Simulation summary

We ran BLYP on a phosphorus-on-sulfur substitution in a sheet of Nb₂CS₂ (25% P) (remark: doubtful) and found that its electron work function is 5.6 eV.
We ran LDA on a (110) slab of beta-Sn (I4₁/amd) (4.1 Å film) (remark: doubtful: the k-mesh, or the interpolation on it, may be too coarse) and found that its electronic density of states near the Fermi level (within about 0.2 eV) is 0.650 states/eV per atom.
When a (001) slab of pyrite-type CuS₂ (11.4 Å film) is calculated with r²SCAN, the electronic density of states near the Fermi level (within about 0.2 eV) is 0.501 states/eV per atom.
We ran PBE on TaW (Cmmm) (remark: doubtful: it includes the strain energy of another functional's geometry) and found that its formation energy per atom is 0.0 eV atom⁻¹.
We ran PBE on a (001) slab of C49 TiSi₂ (7.1 Å film) and found that its electronic density of states near the Fermi level (within about 0.2 eV) is 0.448 states/eV per atom.
When Re₃WS₄Se₄ (R3m) is calculated with PBE+D3(BJ), the density ρ is 9.049 g/cm3, the average distance from each atom to its closest neighbor is 2.438 Å, the unit-cell edge length a is 6.348 Å, the unit-cell edge length c is 18.72 Å, the mean bond length at the W site for 6-fold coordination is 2.483 Å and the mean bond length at the Re site for 6-fold coordination is 2.467 Å.
We ran PBEsol on SnGe2C3 (P3m1) and found that its V/N is 13 Å^3/atom.
When a sheet of NbOBrI (C2) (1 layer) is calculated with PBE+D2, the EA is 4.7 eV.
We ran PBE+D3(BJ) on the (11-20) surface of In2AsSb (R3m) (11.2 Å film) and found that its ionization potential (IP) is 4.6 eV.
We ran PBE on a (112̄0) slab of ScGaN₂ (P3m1) (10.2 Å film) and found that its surface energy is 1.3 J/m².
We ran SevenNet-0+D3(BJ) (machine-learned potential) on a two-dimensional (2D) nanosheet of CuSbPCl (P3m1) (1 layer) and found that its energy of cleavage is 0.6 J/m².
We ran PBE on a (100) slab of WMo (Cmmm) (4.8 Å film) and found that its average distance from each atom to its closest neighbor is 2.666 Å, its film thickness t from the outermost nuclear positions is 3.008 Å and its shortest interatomic contact is 2.649 Å.
When the (110) surface of GaP (F-43m) is measured, the ionisation energy is 6.01 eV ((110) face). When a (110) slab of zinc-blende GaP (F4̄3m) (3.9 Å film) is calculated with LDA, the ionization potential (IP) is 5.8 eV.
We ran LDA on TiNi₂Al₃ (P3̄m1) and found that its theoretical VBM–CBM gap is 0.0 eV.
In experiments on the (10-10) surface of ZnO (P63mc), the electron affinity is 4.6 eV ((10-10) face). When a (101̄0) slab of wurtzite ZnO (P6₃mc) (11.4 Å film) is calculated with PBE, the EA is 4.9 eV.
When a neutral sulfur antisite on the selenium site (site 5 of 7) in W₂Mo₂SSe₇ (Cm) (24-atom cell, from the pure elements) is calculated with PBE+D3(BJ), the formation energy E_f is -0.5 eV.
We ran r²SCAN on a barium-on-potassium substitution in buetschliite (K₂CaC₂O₆) (1 in 8) (remark: doubtful) and found that its unit-cell edge length c is 18.23 Å and its ΔV_atom/V_atom is 1.098 %.
When a neutral silicon-site vacancy (site 2 of 4) in CSi₇ (P4̄m2) (32-atom cell, C-rich) is calculated with r²SCAN, the formation energy E_f is 3.1 eV.
In the lab, Al (Fm-3m) shows a bulk modulus of 72 GPa (approximate value). When Al (I4/mmm) is calculated with PET-MAD-S 1.6 (machine-learned potential), the B_0 is 84 GPa.
When InAl₂N₂As (P3m1) is calculated with PBEsol, the unit-cell edge length a is 3.493 Å, the unit-cell edge length c is 8.941 Å, the density ρ is 4.775 g/cm3, the average distance from each atom to its closest neighbor is 2.061 Å and the shortest interatomic contact is 1.862 Å.
When Si₂CGe (R3m) is calculated with PBEsol, the electronic density of states near the Fermi level (within about 0.2 eV) is 0.138 states/eV per atom.
We ran PBE+SOC on a (111) slab of fcc Au (4.7 Å film) and found that its electronic density of states near the Fermi level (within about 0.2 eV) is 0.327 states/eV per atom.
When a (112̄0) slab of GeSiCSn (P3m1) (3.7 Å film) is calculated with PBE, the ionization potential (IP) is 4.7 eV.
We ran PBEsol on Cd₅S₄Te (R3m) and found that its unit-cell edge length a is 4.210 Å, its unit-cell edge length c is 51.80 Å, its density ρ is 5.123 g/cm3, its average distance from each atom to its closest neighbor is 2.549 Å and its shortest interatomic contact is 2.504 Å.
We ran PBE on a (112̄0) slab of TlVC₂ (R3m) (5.2 Å film) and found that its average distance from each atom to its closest neighbor is 1.963 Å, its film thickness t from the outermost nuclear positions is 4.414 Å and its shortest interatomic contact is 1.794 Å.
When Au4Pb2As3Sb (Cm) is calculated with TPSS (remark: doubtful: it includes the strain energy of another functional's geometry), the formation energy per atom is 0.1 eV atom⁻¹.
When a two-dimensional (2D) nanosheet of VSnS₃Se (P2₁/m) (1 layer) is calculated with LDA, the electron work function is 5.8 eV.
When a two-dimensional (2D) nanosheet of In₆Te₃Se₂S is calculated with WC (remark: doubtful: it includes the strain energy of another functional's geometry), the alloy formation energy referenced to the corresponding In₂TeSe and In₂TeS sheets is 2.061 meV per atom.
We ran LDA on GeBiSbTe4 (R3m) and found that its elastic stiffness constant C13 is 28.34 GPa, its elastic stiffness constant C33 is 55.05 GPa, its elastic stiffness constant C44 is 37.37 GPa and its Poisson's ratio (Voigt–Reuss–Hill average) is 0.224.
In experiments on LiTaO3 (R3c), the band gap is 4.7 eV. When ferroelectric LiTaO₃ is calculated with HSE06@PBE, the theoretical VBM–CBM gap is 5.7 eV.
When Si₅C₄Ge (I4̄) is calculated with PBE, the unit-cell edge length a is 7.272 Å and the unit-cell edge length c is 4.625 Å.
In the lab, ZnSe (F-43m) shows a volume of 22.55 Å³/atom (diffraction). When zinc-blende ZnSe (F4̄3m) is calculated with Stillinger-Weber (force field), the V/N is 23 Å^3/atom.